Calculated properties

Formula, Symmetry, Functional, Result, expt.
W3Fe5, "P4/mmm, tetragonal", r2SCAN+rVV10, density of states within about 0.2 eV of the Fermi energy 0.515 states/eV per atom; DOS spin polarization near EF 13.49 %; maximum spin magnetic moment on a single atom 2.435 μB, -
Al2O3, R3m, DFT-HSE06, volume 9 Å3/atom, Al2O3 (R-3c): volume 8.49 Å³/atom (diffraction)